At the GGA-PBEsol level, Ta3NbO10 (space group Pm) (-0.5% uniaxial strain along [010]) shows a calculated bandgap energy of 1.75 eV.

At the PBE+D3 level, InPS4 (space group No. 82) (P = 4 GPa) shows a calculated bandgap energy of 2.24 eV. In the lab, InPS4 (I-4) at ambient pressure shows a band gap of 3.44 eV.

According to PBE0@PBE, Cd3Se2Te (space group P3m1) has a calculated bandgap energy of 1.56 eV.

At the GGA-PBE level, AgCrSeTe (space group No. 160) shows a calculated bandgap energy of 0.00 eV.

At the WC level, MgCdSTe (space group No. 156) (+2% equibiaxial strain in (0001)) shows a calculated bandgap energy of 0.55 eV.

At the LDA level, HgCdSTe (space group No. 160) (+0.75% equibiaxial strain in (10-10)) shows a calculated bandgap energy of 0.00 eV.

At the HSE06+D3(BJ) level, Ba2TiZrO6 (space group No. 123) shows a calculated bandgap energy of 3.75 eV. Experimentally, Ba2TiZrO6 (alloy, Pm-3m) has a band gap of 3.3 eV (diffuse reflectance).

According to GW (G0W0 from PBE), InAlS3 (space group No. 8) has a calculated bandgap energy of 1.95 eV.

At the HSE06@PBE level, calcium nitride chloride (space group No. 166) (under uniaxial strain of -1% in the [0001] direction) shows a calculated bandgap energy of 3.66 eV.

According to rSCAN, tetragonal SrSnO3 (space group I4/mcm) (+3% biaxial strain in the (100) plane, other dimensions held) has a calculated bandgap energy of 1.75 eV. Measurements on SrSnO3 (Pnma) find an optical gap of 3.88 eV (298 K, direct allowed transition, undoped, UV-visible absorption).

According to GGA-PBEsol, Y6ZnInC2 (space group No. 123) has a calculated bandgap energy of 0.00 eV.

According to optB88-vdW, Pb3GeTeSe3 (space group No. 8) has a calculated bandgap energy of 0.26 eV.

At the GGA-PBE level, Ni2PCl (space group No. 156) shows a calculated bandgap energy of 0.00 eV.

According to HSE06@PBE, cubic Y2O3 (space group Ia-3) (-1% biaxial strain in the (001) plane) has a calculated bandgap energy of 5.81 eV. As measured, unstrained Y2O3 (bixbyite, Ia-3) has a band gap of 5.5 eV.

According to HSE06@PBE, Ag2TaNbO6 (space group No. 148) has a calculated bandgap energy of 3.52 eV.

At the PBE0 level, geikielite (magnesium titanate) shows a calculated bandgap energy of 5.88 eV. Experimentally, it has a band gap of 3.7 eV (geikielite).

According to GW (G0W0 from PBE), lithium gallate (space group No. 156) has a calculated bandgap energy of 2.49 eV. In the lab, LiGaO2 (Pna21) shows a band gap of 5.6 eV (powder, optical band gap).

At the GW (G0W0 from PBE) level, cubic barium titanate (space group No. 221) shows a calculated bandgap energy of 3.05 eV. When BaTiO3 (Pm-3m) is measured, the band gap is 3.41 eV (thermal gap from high-temperature equilibrium conductivity (above 600 C), conductivity minimum vs PO2).

At the r2SCAN+rVV10 level, SbFeO3 (space group No. 161) (remark: not the ground state) shows a calculated bandgap energy of 0.94 eV.

According to HSE06@PBE, HfPtS4 (space group No. 10) (-1.2% equibiaxial strain in (100)) has a calculated bandgap energy of 1.30 eV.

At the HSE06@PBE level, In2Ga6Se5S3 (space group No. 156) shows a calculated bandgap energy of 1.46 eV.

According to HSEsol, CdCuSb (space group No. 216) has a calculated bandgap energy of 0.00 eV.

According to RPBE, K2BiSbTe4 (space group No. 12) has a calculated bandgap energy of 0.93 eV.

At the r2SCAN+D4 level, In5Ga3P3Sb5 (space group No. 6) (+2.4% equibiaxial strain in (100)) shows a calculated bandgap energy of 0.00 eV.